Crystal, Space group, Functional, Result, experimental value
TiNbO4(OH), Pnma, HSE06, calculated direct gap Eg^dir 4.81 eV, -
tetragonal YOCl, P4/nmm, HSE06, calculated direct gap Eg^dir 6.58 eV; density ρ 4.60 g/cm3; E_compound − E_competing phases 40 meV atom⁻¹, -
Tl2SnAs2Se6, P-3, HSE06, calculated direct gap Eg^dir 1.34 eV, -
CsBeSb, P63/mmc, r2SCAN, calculated direct gap Eg^dir 1.06 eV, -
rock-salt BaO, Fm-3m, HSE06, calculated direct gap Eg^dir 3.30 eV; density ρ 6.02 g/cm3, "smallest direct gap = 3.98 eV (NaCl type, single crystal, 2 K, direct gap at X point), density = 5.992 g/cm³ (cubic, single crystal, 298 K)"
Rb6(TeO3)TeF2, R3m, HSE06, calculated direct gap Eg^dir 3.20 eV, -
NbO2Cl, P21/m, HSE06, calculated direct gap Eg^dir 3.51 eV, -
HgZnS2, Pmc21, HSE06, calculated direct gap Eg^dir 1.64 eV, -
Mg(OH)F, Pnma, r2SCAN+rVV10, calculated direct gap Eg^dir 5.72 eV, -
wurtzite BN, -, HSE06, calculated direct gap Eg^dir 9.98 eV, "BN (hexagonal (layered), P63/mmc): smallest direct gap = 6.42 eV (film, 300 K, photocurrent excitation spectroscopy)"
Na3Li3Al2F12, Ia-3d, r2SCAN, calculated direct gap Eg^dir 8.30 eV, -
TlGaSn2Se6, P1, HSE06, calculated direct gap Eg^dir 2.53 eV, "TlGaSn2Se6 (trigonal, R3): band gap = 1.86 eV"